Crystal  Space group  System  Functional  Remark  Result  experiment
cubic NiSiTa  F$\bar{4}$3m, no. 216  at a pressure of 15 GPa  hybrid DFT (HSE06)  -  calculated E$_{gap}$ 0.00 eV  -
orthorhombic B$_{4}$Nb$_{2}$Sc  Immm, no. 71  -  DFT-LDA  -  calculated E$_{gap}$ 0.00 eV  -
tetragonal AgAl$_{7}$Ca$_{2}$  P$\bar{4}$m2, no. 115  same cell size and shape as La$_{2}$AgAl$_{7}$  DFT (PBEsol)  -  phonon-limited basal-plane resistivity at 300 K 12.95 micro-ohm cm; ρ$_{c}$ (phonon-limited, 300 K) 62.20 micro-ohm cm; dimensionless electron–phonon coupling λ$_{el}$-ph 0.263; conduction-electron mean free path at 300 K 12.26 nm  -
tetragonal ordered Cd$_{0.25}$Hg$_{0.5}$Zn$_{0.25}$Te  P$\bar{4}$m2, no. 115  (110) in-plane biaxial strain of +1%  DFT (PBEsol)  -  volume 32.9 Å^3/atom  -
In3BiTa4O16  P1  -  DFT (r2SCAN)  doubtful  hole effective mass (harmonic mean over directions) 3.748 m0  -
orthorhombic NbRh$_{5}$  Cmmm, no. 65  (001) in-plane biaxial strain of +2.4%  r²SCAN+SOC  -  volume 14.6 Å^3/atom  -
CaMg3Se4  Cm  -1.2% uniaxial strain along [010]  vdW-DF3-opt1  -  volume 27.9 Å^3/atom  -
monoclinic GaIn$_{2}$S$_{6}$Sc  Pm, no. 6  -  DFT (PBEsol)  -  calculated E$_{gap}$ 1.43 eV  -
Ni5AuSn6  R-3  -  PET-OMat-S (machine-learned potential)  without LO-TO splitting  ω$_{max}$(Γ) 245 cm-1  -
YCo2BSi  I4mm  -  TM  -  volume 12.6 Å^3/atom  -
tetragonal AlCu$_{2}$Sc$_{3}$  P4/mmm, no. 123  -  DFT (r2SCAN)  -  a-axis lattice constant 3.262 Å; c-axis length 10.03 Å; density 4.499 g cm⁻³; average nearest-neighbor distance 2.810 Å; mean Al–neighbor distance (14 nearest neighbors) 3.088 Å  -
tetragonal CN$_{2}$Zr$_{4}$  I$\bar{4}$m2, no. 119  -  hybrid DFT (HSE06)  -  calculated E$_{gap}$ 0.00 eV  -
rhombohedral Ag$_{3}$Co$_{2}$  R$\bar{3}$m, no. 166  -  r²SCAN+rVV10  -  net magnetic moment μ 0.76 Bohr magnetons per atom  -
orthorhombic BaPdSe  Cmcm, no. 63  -  DFT (PBEsol)  -  DOS within ~0.4 eV of E$_{F}$ 0.088 states/eV per atom; maximum zone-centre vibrational frequency of the computational cell 182.2 cm-1  -
orthorhombic BaP$_{2}$Zn$_{2}$  Fmmm, no. 69  -  DFT (PBEsol)  -  volume 19.7 Å^3/atom  BaP2Zn2 (I4/mmm): volume = 21.37 Å³/atom (diffraction)
cubic AlCaHfIr  F$\bar{4}$3m, no. 216  -  DFT (r2SCAN)  -  volume 17.8 Å^3/atom  -
monoclinic GaIn$_{2}$PSb$_{2}$  Cm, no. 8  -  DFT (r2SCAN)  -  volume 29.6 Å^3/atom  -
stannite-type Cu$_{2}$MgS$_{4}$Sn  -  -  vdW-DF3-opt2  -  calculated E$_{gap}$ 0.17 eV  band gap = 1.6 eV
orthorhombic Ca$_{2}$SnTe$_{3}$  Immm, no. 71  -  DFT-LDA  -  volume 30.7 Å^3/atom  -
HfS2  C2/m  -  r²SCAN+D3(BJ)  -  a-axis lattice constant 6.288 Å; b 3.632 Å; c-axis length 12.06 Å; density 5.941 g cm⁻³; average nearest-neighbor distance 2.540 Å; mean Hf–neighbor distance (6 nearest neighbors) 2.540 Å  HfS2 (P-3m1): density = 6.18 g/cm³ (pycnometry)
monoclinic PTaTe  C2/m, no. 12  -  DFT-LDA  -  DOS within ~0.4 eV of E$_{F}$ 0.457 states/eV per atom  -
L12 InPt$_{3}$  Pm$\bar{3}$m, no. 221  -  hybrid DFT (HSE06)  -  formation energy -0.52 eV/atom  -
trigonal Cu$_{2}$InLaO$_{4}$  P$\bar{3}$m1, no. 164  -  DFT (PBEsol)  -  single-crystal elastic constant C13 92.86 GPa; single-crystal elastic constant C33 244.4 GPa; single-crystal elastic constant C44 10.59 GPa; isotropic Poisson ratio (VRH) 0.404; longitudinal wave velocity of the polycrystalline aggregate 4.966 km s⁻¹; transverse sound velocity v$_{t}$ of the polycrystalline aggregate 1.995 km s⁻¹  -
SnGe3C4  Amm2  -  SOGGA11  -  calculated E$_{gap}$ 1.79 eV  -
Ba2NiLi  R3m  -  hybrid DFT (HSE06)  -  volume 37.7 Å^3/atom  -
monoclinic Br$_{4}$GaI$_{2}$MgTl  C2, no. 5  -  AM05  -  mean clamped-ion dielectric constant 4.379; directionally averaged long-wavelength refractive index 2.092  -
trigonal PtS$_{2}$Se$_{2}$Sn  P3m1, no. 156  -  r²SCAN+rVV10  -  volume 22.5 Å^3/atom  -
monoclinic OSe$_{2}$  C2, no. 5  -  MACE-MPA-0+D3(BJ) (machine-learned potential)  -  minimum optical phonon frequency ω$_{min}$ at the Γ point (imaginary modes negative) 66.29 cm-1  -
chalcopyrite MgP$_{2}$Si  -  -  GAM  -  volume 20.7 Å^3/atom  volume = 20.65 Å³/atom (diffraction)
orthorhombic Ir$_{2}$Pd$_{3}$RuZn$_{6}$  Cmmm, no. 65  -  r²SCAN+rVV10  doubtful: it includes the strain energy of another functional's geometry  formation energy -0.36 eV/atom  -
tetragonal ordered Sc$_{0.25}$Ga$_{0.25}$Al$_{0.5}$N  P$\bar{4}$2m, no. 111  +1.5% biaxial strain in (001), no Poisson relaxation  hybrid DFT (HSE06)  -  calculated minimum direct band gap 4.433 eV  -
orthorhombic ordered YRu$_{2}$GeAs$_{0.5}$P$_{0.5}$  Amm2, no. 38  -  PET-OMAD-S (machine-learned potential)  -  volume 16.7 Å^3/atom  -